{"compound": "cubic scandium oxide (Sc2O3)", "space_group": "Ia-3", "system": "temperature: 300", "method": "Boltzmann equation in PET-MAD, on a structure that the potential relaxed and DFT didn't", "isotropic average of the lattice thermal conductivity κl at 300 K from MLP-based BTE calculations [W/(m·K)]": 12.63, "lattice contribution to the thermal conductivity at 300 K, maximum over all directions (Boltzmann transport, machine-learnt potential) [W/(m·K)]": 12.63, "lattice thermal conductivity along the least conductive direction at 300 K (BTE, machine-learned potential) [W/(m·K)]": 12.63, "max/min LTC anisotropy at 300 K (MLIP-BTE)": 1.00, "average lattice thermal conductivity without isotope scattering at 300 K from the Boltzmann transport equation with a machine-learned interatomic potential [W/(m·K)]": 12.63, "mean relative phonon linewidth at 300 K (BTE, machine-learning potential) [%]": 1.30, "measured": "thermal conductivity 17 W/(m K) (polycrystal, 300 K)"}
{"compound": "monoclinic Y4Mg3Ir2", "space_group": "P2/m", "method": "LDA", "magnetic moment per atom [μ_B/atom]": 0.00}
{"compound": "tetragonal Sc3MgAg4", "space_group": "P4/mmm", "system": "gap: HSE06", "method": "PBEsol, with independent particles", "thickness needed to block 193 nm light to OD 3 [nm]": 52, "optical constant n of the film at a wavelength of 193 nm": 1.35, "extinction coefficient k of the film at 193 nm": 2.12}
{"compound": "Sb2TeBr", "space_group": "R-3m", "method": "r2SCAN+rVV10", "bulk elastic modulus [GPa]": 23}